Calculated properties

PtMgSi (F-43m, #216) by GGA-PBEsol → formation energy per atom -0.60 eV/atom
La2RuCu3 (R-3m) by HSE → calculated VBM–CBM gap 0.00 eV
Sc₄SiO₈ (C2/m, #12) by r²SCAN (remark: without LO-TO splitting) → maximum zone-center phonon frequency (no LO-TO splitting) 927 cm⁻¹
zinc silicon nitride (R3m, #160), at a pressure of 2.5 GPa by PBEsol on HSE06 bands+SOC (remark: doubtful) → hole mobility along the c axis at 300 K 12.33 cm² V⁻¹ s⁻¹
ZnPd₅Se (P4/mmm, #123) by GGA-PBEsol → formation energy per atom -0.33 eV/atom
Nb₂Mg₂IBr₇ (Cm, #8) by HSE06+D3(BJ) (remark: doubtful) → calculated VBM–CBM gap 0.44 eV
CdCs₂SeS (Ima2, #46) by rev-vdW-DF2 → maximum zone-centre vibrational frequency of the computational cell 241.2 cm⁻¹
As₂SnSe₅ (P1, #1) by r2SCAN+D3(BJ) → direction-averaged hole mass m_h (harmonic mean) 0.921 mₑ, polycrystalline shear modulus in the Voigt-Reuss-Hill approximation 7.22 GPa, polycrystalline Young's modulus (Hill) 18.15 GPa, Poisson's ratio (Voigt–Reuss–Hill average) 0.257
Ga₂NbMg (P4/mmm, #123) by SOGGA → min. optical phonon freq. at Γ (imag. as negative) 145.9 cm⁻¹
Cu₃FeC₆N₆ (P-31m, #162) by r²SCAN → magnetization M 0.06 μB per atom
GaAu₂Ti₃ (P4/mmm, #123) by PET-OMAD-S (machine-learned potential) → bulk modulus 135 GPa
ordered Mg₀.₂Hg₀.₈S (R3m, #160) by r²SCAN → min. optical phonon freq. at Γ (imag. as negative) 18.68 cm⁻¹
CrB-type YGe (Cmcm) by r2SCAN+D3(BJ) → DOS near E_F (about ±0.4 eV) 0.466 states/eV per atom
InZn₃AgS₅ (P1, #1), at a pressure of 1 GPa by GGA-PBEsol → min. optical phonon freq. at Γ (imag. as negative) 45.05 cm⁻¹
AlGa₂As₃ (C222, #21) by DD-RSH-CAM → calculated smallest valence-to-conduction band gap at the same k-point 1.824 eV
Sr3MgN (Pm-3m) by WC → formation energy per atom -0.33 eV/atom
MgZn2Se2Te (Cm) by GGA-PBEsol → average volume per atom 25.5 Å^3/atom
ZnCaBaSe₃ (Cmcm, #63) by LDA → average volume per atom 25.5 Å^3/atom
CaAuSb (P63mc), +2.4% uniaxial strain along [1-100] by HSE → average volume per atom 25.2 Å^3/atom [experiment: unstrained CaAuSb (P63/mmc): volume = 23.85 Å³/atom (diffraction)]
In₂AlPd₉ (Immm, #71) by vdW-DF-cx → DOS near E_F (about ±0.4 eV) 0.493 states/eV per atom
AgIrHf₂ (P4/mmm, #123) by MACE-MPA-0 (machine-learned potential) → elastic stiffness coefficient c44 58.56 GPa, Poisson's ratio (Voigt–Reuss–Hill average) 0.407, v_L (polycrystal) 3.612 km/s, transverse elastic wave velocity in the polycrystal 1.431 km/s, θ_D from the mean sound velocity 182.5 K
InCu₆Ag (P-6m2, #187) by HSE → DOS near E_F (about ±0.2 eV) 0.166 states/eV per atom
MgB₂GeO₆ (R-3, #148), (11-20)-plane biaxial strain: +4.5%, cell clamped out of plane by r²SCAN → static relative permittivity 10.6
TiCa₆S₈ (Fm-3m, #225) by GGA-PBEsol → elastic stiffness coefficient c44 29.54 GPa, Poisson's ratio (Voigt–Reuss–Hill average) 0.233, v_L (polycrystal) 6.308 km/s, transverse elastic wave velocity in the polycrystal 3.721 km/s, θ_D from the mean sound velocity 432.3 K